Ba3SeTe2 (P-3m1) | PET-MAD-S 1.6 (machine-learned potential) | mean lattice thermal conductivity at 300 K: 3.913 W/(m K) | lattice thermal conductivity across the c axis at 300 K: 3.883 W/(m K) | lattice thermal conductivity along the c axis at 300 K: 3.971 W/(m K) | mean lattice thermal conductivity at 300 K with a single isotope of each element: 3.974 W/(m K)
Bi4AlIn3 (P-43m) | PET-OMat-S+D3(BJ) (machine-learned potential) (remark: metallic, and in good metals electrons carry most of the heat; the lattice part leaves out scattering by electrons, so may be too high) | mean lattice thermal conductivity at 300 K: 2.841 W/(m K) | mean lattice thermal conductivity at 300 K with a single isotope of each element: 2.842 W/(m K)
Al3InN4 (Amm2), +1.5% (001) biaxial strain | PET-OMAD-S (machine-learned potential) | mean lattice thermal conductivity at 300 K: 70.67 W/(m K) | mean lattice thermal conductivity at 300 K with a single isotope of each element: 71.06 W/(m K)
RbNbO3 (R3m) | DFT (PBEsol) | mean lattice thermal conductivity at 300 K: 7.806 W/(m K) | lattice thermal conductivity across the c axis at 300 K: 8.110 W/(m K) | lattice thermal conductivity along the c axis at 300 K: 7.198 W/(m K) | mean lattice thermal conductivity at 300 K with a single isotope of each element: 7.854 W/(m K)
sodium niobate (R3c) | DFT (PBEsol) | mean lattice thermal conductivity at 300 K: 3.218 W/(m K) | lattice thermal conductivity across the c axis at 300 K: 3.082 W/(m K) | lattice thermal conductivity along the c axis at 300 K: 3.490 W/(m K) | mean lattice thermal conductivity at 300 K with a single isotope of each element: 3.219 W/(m K)
ZnTlF3 (Pm-3m) | DFT (PBEsol) | mean lattice thermal conductivity at 300 K: 1.732 W/(m K) | mean lattice thermal conductivity at 300 K with a single isotope of each element: 1.738 W/(m K)
SnPb4Te5 (R-3m) | DFT (r2SCAN) | mean lattice thermal conductivity at 300 K: 0.795 W/(m K) | lattice thermal conductivity across the c axis at 300 K: 0.787 W/(m K) | lattice thermal conductivity along the c axis at 300 K: 0.810 W/(m K) | mean lattice thermal conductivity at 300 K with a single isotope of each element: 0.796 W/(m K); vs experiment: Pb0.8Sn0.2Te (alloy, Fm-3m): thermal conductivity 0.92 W/(m K) (295 K, less the electrons' part)
cubic strontium fluoride | DFT (r2SCAN) | mean lattice thermal conductivity at 300 K: 10.06 W/(m K) | mean lattice thermal conductivity at 300 K with a single isotope of each element: 10.08 W/(m K); vs experiment: thermal conductivity 0.1 W/(cm K)